Calculated properties

When undoped W0.5Mo0.5S2 (alloy, P63/mmc) is measured, the band gap is 1.4 eV (photoluminescence at ambient conditions). We ran rev-vdW-DF2 on Cr replacing Mo in ordered W0.5Mo0.5S2 (space group P-6m2) (substituted fraction x = 1/4) (remark: doubtful) and found that its calculated widest gap near the Fermi level is 0.578 eV and its calculated gap between filled and empty levels is 0.578 eV.
When SnGeSe2S2 (space group C2) is calculated with PET-OMat-S (machine-learned potential), the formation energy is -0.31 eV/atom.
When In5GaN6 (space group P31m) is calculated with GGA-PBE (remark: doubtful: it includes the strain energy of another functional's geometry), the energy of mixing from InN and GaN in the P63mc structure is 12.22 meV/atom.
When Sb replacing C in 3C-SiC (space group F-43m) (substituted fraction x = 1/27) is calculated with GGA-PBEsol (remark: doubtful), the net spin moment of the cell is 0.272 μB and the largest spin moment on one atom is 0.003 μB.
When a neutral Li interstitial in AlIn3P4 (space group P-43m) (32-atom cell, from the pure elements) is calculated with GGA-PBEsol, the formation energy is 0.28 eV.
When a (001) film of Fe2NiO3 (around 13 angstroms thick, outermost iron swapped out for cobalt) is calculated with GGA-PBE, the spin polarisation near the Fermi level is -74.11 % and the largest spin moment on one atom is 3.747 μB.
We ran PET-MAD-S 1.6+D3(BJ) (machine-learned potential) on SbP (space group P2_1) (remark: doubtful: it relaxed to a cell whose proportions differ from the given one's by over 8%) and found that its highest zone-centre vibration of the computed cell is 306.8 cm⁻¹.
When O replacing F (site 1 of 3) in Na3Ag2F5 (space group Immm) (dopant: O, 20%) is calculated with AM05 (remark: doubtful), the calculated widest gap near the Fermi level is 0.750 eV.